CuRb5SbAs (R3m)
functional: r²SCAN
computed electronic band gap: 1.00 eV

Co2ReTi3 (P4/mmm)
functional: GGA-PBEsol
elastic stiffness constant C33: 356.4 GPa
elastic stiffness constant C44: 60.02 GPa
ν (Hill average): 0.335
longitudinal wave speed cL in a polycrystal: 5.791 km s⁻¹
S-wave velocity of the polycrystalline material: 2.884 km s⁻¹
θD from elastic constants: 405.6 K

NbMgI4 (R-3m)
functional: r2SCAN+rVV10
remark: doubtful: a missing or small moment may come from starting with too little spin, or none
near-Fermi-level density of states (DOS, window half-width ≈ 0.2 eV): 0.453 states/eV per atom

Sc2S3 (C2/m), -0.75% uniaxial strain parallel to [010]
functional: GGA-PBEsol
frequency of the lowest Γ-point optical mode (negative values denote imaginary frequencies): 81.14 cm⁻¹

AlPtSi (P4/nmm)
functional: HSE
computed electronic band gap: 0.00 eV

MnPd2Hf (I4/mmm)
functional: PET-OMat-S (machine-learned potential)
shear modulus (VRH average): 51.05 GPa
E_VRH: 132.0 GPa
elastic stiffness constant C11: 129.2 GPa
elastic stiffness constant C12: 70.69 GPa
elastic stiffness constant C13: 101.5 GPa
elastic stiffness constant C33: 202.8 GPa

c-BAs, biaxial ε∥ = +1%, (110) plane
functional: r²SCAN
ρ_calc: 5.103 g/cm³
mean nearest-neighbour distance: 2.079 Å
shortest As nearest-neighbour distance: 2.079 Å
largest As–ligand distance in the first coordination shell: 2.091 Å
εzz (z normal to the (110) plane): -0.250 %
measured: unstrained BAs (zincblende, F-43m): density 5.22 g/cm³ (300 K)

CrNb2CN2 (Immm), +3% biaxial strain in the (010) plane, other dimensions held
functional: GGA-PBEsol
near-Fermi-level density of states (DOS, window half-width ≈ 0.4 eV): 0.484 states/eV per atom
maximum phonon frequency at Γ (simulation cell): 676.6 cm⁻¹
largest local spin magnetic moment μ_spin: 2.134 μ_B
ΔE vs. the undeformed cell: 33.42 meV/atom
average in-plane stress (σxx + σyy)/2 (tensile > 0): 15.92 GPa

SnGeSSe (R3m), biaxial ε∥ = +4.5%, (0001) plane
functional: GGA-PBEsol
ΔE vs. the undeformed cell: 24.33 meV/atom
average in-plane stress (σxx + σyy)/2 (tensile > 0): 3.768 GPa

stannite ZnCu2SiS4
functional: PET-OMAD-S (machine-learned potential)
volume per atom: 17.5 Å3/atom
measured: ZnCu2SiS4 (Pmn21): volume 18.26 Å³/atom (296 K, diffraction)

GaInSc2N4 (P3m1)
functional: DD-r2SCANH
computed minimum direct band gap: 2.649 eV

La3As2Se (Immm)
functional: LDA
near-Fermi-level density of states (DOS, window half-width ≈ 0.2 eV): 0.328 states/eV per atom

TaPt2Cu (Pmmm)
functional: r²SCAN
E_f: -0.56 eV per atom

AlScGe (I4/mmm)
functional: LDA
volume per atom: 16.9 Å3/atom

CuCdTeF (P4/nmm)
functional: PBEsol+D3(BJ)
volume per atom: 16.8 Å3/atom

ordered HfTe0.5Se2.5 (Pm)
functional: BEEF-vdW
volume per atom: 26.5 Å3/atom

CdSbO2I (P21/m)
functional: HSE
E_f: -1.09 eV per atom

Al2NbMo (P4/mmm)
functional: HSE
computed electronic band gap: 0.00 eV

Hf3Sr2O8 (C2/m)
functional: vdW-DF-cx
hole eff. mass (directional harmonic avg.): 2.464 m_0

GaAlP2 (Pmc21)
functional: r²SCAN
remark: without LO-TO splitting
top zone-centre optical mode: 439 cm⁻¹

MgCd5S4Se2 (Pmm2)
functional: GGA-PBEsol
E_f: -0.73 eV per atom

Ta3Ti3Si4 (Amm2)
functional: GAM
near-Fermi-level density of states (DOS, window half-width ≈ 0.2 eV): 0.326 states/eV per atom

Cs2KP (Fm-3m)
functional: AM05
computed minimum direct band gap: 1.089 eV

PtGa (P63/mmc)
functional: GGA-PBEsol
volume per atom: 16.7 Å3/atom